trigonal ordered Cd0.875Zn0.125Se0.625Te0.375 [P3m1], Se-site P (site 3 of 5), site fraction 1/15 by r²SCAN+rVV10 => energy of substitution 2.00 eV
MgAg2InF7 weberite, In-site Ti, site fraction 1/4 by SOGGA11 (remark: doubtful: the moment doesn't fit the electron count, so bands are partly filled on this k-mesh) => net spin magnetic moment per cell 0.888 μB, max. atomic spin moment m_s 0.785 μB
tetragonal TiZnIn2 [P4/mmm] by r²SCAN+rVV10 => electronic DOS in a window of about ±0.4 eV centered on the Fermi energy 0.346 states/eV per atom
A15 Zr3Au by DFT (r2SCAN) => volume 20.9 Å3/atom; vs experiment: volume 20.64 Å³/atom (diffraction)